compound  space group  system  observed  theory  remark  result
Th₂FeN₃  No. 71  -  -  MACE-MPA-0 (machine-learned potential)  -  volume per atom 14.3 A^3/atom
BiRuAl2O6  R3  at 5 GPa  -  vdW-DF-cx  -  magnetic moment per atom 0.09 μB per atom
ilmenite-type zinc tin trioxide  No. 148  -  -  GGA-PBE  -  K_0 142 GPa
Cu₂TlSe₂O₁₀  No. 12  (001)-plane biaxial strain: +1.5%  -  LDA  -  volume per atom 13.4 A^3/atom
TaNbCo₆  No. 123  (100)-plane biaxial strain: +2.4%  -  GGA-PBEsol  -  calculated E_g 0.00 eV
TaVMo  No. 156  -  -  PW91  -  volume per atom 15.8 A^3/atom
SiSe2  Ibam  on the lattice of SiS2  -  PBE+D3(BJ)  -  softest optical mode frequency at q = 0 (negative if unstable) 80.31 1/cm; ⟨ε_∞⟩ 6.700
LiAg₃Al₄O₈  No. 5  -  -  GGA-PBEsol  -  volume per atom 12.4 A^3/atom
hafnium pentatelluride  No. 63  (010)-plane biaxial strain: +1%  unstrained HfTe5 (Cmcm): volume 32.95 Å³/atom (diffraction)  SevenNet-0+D3(BJ) (machine-learned potential)  -  volume per atom 31.9 A^3/atom
Sb  P63/mmc  -  -  LDA  doubtful  electronic density of states near the Fermi level (within about 0.4 eV) 0.445 states/eV per atom
Sn₆PAs₃  No. 166  -  -  r²SCAN  -  E_f 0.28 eV/atom
RbAuO₂  No. 63  (001)-plane biaxial strain: +2.4%  -  GGA-PBEsol  -  E_strain 3.906 meV/atom; ⟨σ_∥⟩ (tension positive) 1.246 GPa